DFT results

When tetragonal LaNi2P2 [#139] is calculated with r²SCAN, the volume is 15.4 Å³/atom. Experimentally, it has a volume of 15.47 Å³/atom (diffraction).
When monoclinic ZnTeO4 [#13] (external pressure of 8 GPa) is calculated with HSE06, the volume is 10.6 Å³/atom.
When trigonal InAl5AsSb5 [#156] (external pressure of 6 GPa) is calculated with HSE06, the volume is 26.7 Å³/atom.
We ran HSE12s on tetragonal ScZrV2P2 [#107] and found that its volume is 15.1 Å³/atom.
We ran BEEF-vdW on tetragonal TaTiRu6 [#123] and found that its volume is 14.6 Å³/atom.
We ran PBEsol on tetragonal InBN2 [#115] (biaxially strained by +0.75% in the (110) plane) and found that its volume is 10.0 Å³/atom.
We ran LDA on WC-type MoN and found that its volume is 9.8 Å³/atom. In experiments on MoN (P63mc), the volume is 10.01 Å³/atom (diffraction).
We ran r²SCAN on orthorhombic TiW2CN2 [#38] and found that its volume is 10.1 Å³/atom.
We ran HSE06 on triclinic K3ZnF6 [#2] (biaxially strained by -1.5% in the (001) plane) and found that its volume is 16.6 Å³/atom.
When orthorhombic Sc2Rh2Zn [#71] is calculated with PBEsol, the volume is 16.9 Å³/atom.
We ran MACE-MPA-0 (machine-learned potential) on L1₁-ordered PtCu (external pressure of 6 GPa) and found that its volume is 13.6 Å³/atom.
When rhombohedral MgCd4S2Se3 [#160] is calculated with LDA, the volume is 25.9 Å³/atom.
When Pb2BiNbO6 [P4/mmm] is calculated with PET-OMat-S (machine-learned potential), the volume is 15.8 Å³/atom.
When tetragonal Cs2YbCl4 [#139] (external pressure of 1.5 GPa) is calculated with SevenNet-0 (machine-learned potential), the volume is 34.1 Å³/atom.
When tetragonal LaZrTaO6 [#102] is calculated with SevenNet-l3i5 (machine-learned potential), the volume is 14.2 Å³/atom.
We ran PET-MAD-S 1.6 (machine-learned potential) on rhombohedral Mo3N [#167] and found that its volume is 13.2 Å³/atom.
When cubic SrPdF6 [#225] (biaxially strained by +3% in the (001) plane) is calculated with LDA, the volume is 19.9 Å³/atom.
When rhombohedral Cd2Zn3S2Se3 [#160] (biaxially strained by +1% in the (11-20) plane) is calculated with PET-OMAD-S (machine-learned potential), the volume is 23.5 Å³/atom.
When monoclinic SnSiGe2 [#6] is calculated with r²SCAN, the volume is 25.0 Å³/atom.
When trigonal Au2CrO2 [#164] is calculated with MS-PBEl, the volume is 13.1 Å³/atom.
We ran AM05 on scheelite CaWO4 (uniaxial [001] strain of +2%) and found that its volume is 13.2 Å³/atom. In experiments on unstrained CaWO4 (I41/a), the volume is 13.04 Å³/atom (298 K, diffraction).
We ran r²SCAN on monoclinic RbTlCuAuI4 [#5] (uniaxial [100] strain of -1%) and found that its volume is 39.7 Å³/atom.
We ran r²SCAN on orthorhombic SnSi2 [#74] and found that its volume is 24.3 Å³/atom.
When orthorhombic In4GaAs5 [#44] (uniaxial [100] strain of -2%) is calculated with PET-OMAD-S (machine-learned potential), the volume is 26.8 Å³/atom.